CrFeAl (P3m1) by r2SCAN → maximum local magnetic moment 2.81 μB, Js 0.17 T, magnitude of the spin polarization at the Fermi level 35 %
Zr3Cu5 (P1) by r2SCAN (remark: the magnetic order is undecided) → maximum local magnetic moment 0.25 μB, Js 0.04 T, magnitude of the spin polarization at the Fermi level 3 %
Cr2GeTe3 (P2_1/m) by r2SCAN+rVV10 (remark: the magnetic order is undecided) → maximum local magnetic moment 3.60 μB, Js 0.18 T, magnitude of the spin polarization at the Fermi level 38 %, energy by which FM order is favored over the best competing order -4 meV per magnetic atom
Fe2AlVO6 (R3) by HSE06 → maximum local magnetic moment 3.97 μB, Js 0.96 T, energy by which FM order is favored over the best competing order -106 meV per magnetic atom
Sr2MnMoO6 (P2_1/c) by r2SCAN+U → maximum local magnetic moment 4.16 μB, Js 0.00 T, energy by which FM order is favored over the best competing order -14 meV per magnetic atom; vs lab value: ordered moment 4.17 μB (for Mn, 1.8 K, neutron powder diffraction)
SrAcFe3O7 (P2_1) by r2SCAN → maximum local magnetic moment 3.57 μB, Js 0.00 T, energy by which FM order is favored over the best competing order -241 meV per magnetic atom
Sc2Fe3Si3 (Cmmm) by r2SCAN (remark: the magnetic order is undecided) → maximum local magnetic moment 2.52 μB, Js 0.00 T, magnitude of the spin polarization at the Fermi level 0.00 %, energy by which FM order is favored over the best competing order -3 meV per magnetic atom
SnTcO4 (I41md) by r2SCAN → maximum local magnetic moment 1.68 μB, Js 0.00 T, energy by which FM order is favored over the best competing order -116 meV per magnetic atom
C15 LuCo2 by r2SCAN → maximum local magnetic moment 1.51 μB, Js 0.58 T, magnitude of the spin polarization at the Fermi level 70 %, energy by which FM order is favored over the best competing order 62 meV per magnetic atom
Cs2TlMnBr3Cl3 (I4/mmm) by HSE06 → maximum local magnetic moment 4.39 μB, Js 0.00 T, energy by which FM order is favored over the best competing order -19 meV per magnetic atom
MnCo (P4/nmm) by r2SCAN → maximum local magnetic moment 3.47 μB, Js 0.00 T, magnitude of the spin polarization at the Fermi level 0.00 %, energy by which FM order is favored over the best competing order -124 meV per magnetic atom
LiMnPO4 (Pnma) by r2SCAN+U → maximum local magnetic moment 4.24 μB, Js 0.00 T, energy by which FM order is favored over the best competing order -13 meV per magnetic atom; vs lab value: ordered moment 5.2 μB (olivine, for Mn, neutron diffraction)